With SOGGA, we obtain for ordered Mg0.5Cd0.5Te0.75S0.25 (Cm, #8) a cell volume per atom of 30.6 Å³ per atom.

Calculations on Cu2RuPtZn (C2, #5) with hybrid DFT (HSE06) yield a cell volume per atom of 13.3 Å³ per atom.

With DFT (r2SCAN), we obtain for MgHg2Se3 (Imm2, #44) a cell volume per atom of 28.4 Å³ per atom.

Calculations on ordered Cu2ZnSnSe1.5S0.5Te2 (Cm, #8) with DFT-PBEsol yield a cell volume per atom of 24.8 Å³ per atom.

Calculations on Nb4Ag3 (P6/mmm, #191) with hybrid DFT (HSE06) yield a cell volume per atom of 17.7 Å³ per atom.

Calculations on ScTaO4 (P21) with DFT (r2SCAN) yield a cell volume per atom of 10.9 Å³ per atom.

With DFT-PBEsol, we obtain for HfNi5RuZn (Amm2, #38) a cell volume per atom of 12.2 Å³ per atom.

With PET-OMAD-S (machine-learned potential), we obtain for SrLiSn (P-6m2) a cell volume per atom of 27.3 Å³ per atom.

Calculations on Hf2NbGe2 (P4/mbm, #127) with DFT (r2SCAN) yield a cell volume per atom of 18.0 Å³ per atom.

With DFT-PBEsol, we obtain for Sn2GeN4 (Imma) a cell volume per atom of 12.1 Å³ per atom.

With SCAN+rVV10, we obtain for BaSrNiF6 (P3m1, #156) a cell volume per atom of 13.2 Å³ per atom.

With r²SCAN+rVV10, we obtain for La3LuCr4C2Si4 (Amm2, #38) a cell volume per atom of 17.5 Å³ per atom.

With DFT (r2SCAN), we obtain for CdZnSSe (Pm) a cell volume per atom of 24.0 Å³ per atom.

As measured, RuAl (Pm-3m) has a volume of 13.39 Å³/atom (diffraction). With DFT-PBEsol, we obtain for B2 RuAl (Pm-3m) a cell volume per atom of 13.2 Å³ per atom.

Calculations on Zr3Se (I-4, #82) with r²SCAN+D3(BJ) yield a cell volume per atom of 20.4 Å³ per atom.

Calculations on RhMn2NiSe8 (C2/m, #12) with r²SCAN+rVV10 (remark: not the ground state) yield a cell volume per atom of 19.8 Å³ per atom.

With SevenNet-0 (machine-learned potential), we obtain for V5CrPd2 (P-4m2, #115) a cell volume per atom of 13.7 Å³ per atom.

Calculations on Ru3CuAl6 (Amm2, #38) with DFT-PBEsol yield a cell volume per atom of 13.5 Å³ per atom.

Calculations on MoPt3Pd3 (P6_3/m, #176) with r²SCAN+rVV10 yield a cell volume per atom of 14.9 Å³ per atom.

With PET-OMat-S (machine-learned potential), we obtain for Ir4Co5 (I4/mmm, #139) a cell volume per atom of 12.5 Å³ per atom.

With r²SCAN+D3(BJ), we obtain for Si4C3Ge (Pmn2_1, #31) a cell volume per atom of 12.4 Å³ per atom.

With DFT (r2SCAN), we obtain for LaYGa2Al2 (P-3m1, #164) a cell volume per atom of 23.1 Å³ per atom.

With MACE-MPA-0 (machine-learned potential), we obtain for MnB3 (C2/m) a cell volume per atom of 7.2 Å³ per atom.

Calculations on Na6CdGe2 (C2/m, #12) with DFT-PBEsol yield a cell volume per atom of 26.0 Å³ per atom.

With BEEF-vdW, we obtain for Mo2NbVSe8 (Pmm2, #25) a cell volume per atom of 22.3 Å³ per atom.

Calculations on ordered Sc2Hf2.5Zr0.5Co2 (P1, #1) with PET-OMat-S (machine-learned potential) yield a cell volume per atom of 19.3 Å³ per atom.

With PET-OMAD-S (machine-learned potential), we obtain for ordered HfSi0.75Ge0.25 (Pm-3m, #221) a cell volume per atom of 18.7 Å³ per atom.

With optPBE-vdW, we obtain for NbMo3 (Immm, #71) a cell volume per atom of 16.4 Å³ per atom.

Calculations on ordered KIn0.75Ga0.25S2 (P1, #1) with MACE-MPA-0 (machine-learned potential) yield a cell volume per atom of 29.1 Å³ per atom.

Calculations on Nb2WMo8 (C2/m) with PET-MAD-S 1.6 (machine-learned potential) yield a cell volume per atom of 16.2 Å³ per atom.

With DFT-PBEsol, we obtain for Ta2Nb2CN (P3m1) a cell volume per atom of 13.5 Å³ per atom.

With MACE-MPA-0 (machine-learned potential), we obtain for Pb4SnSe3Te2 (I4mm, #107) a cell volume per atom of 31.9 Å³ per atom.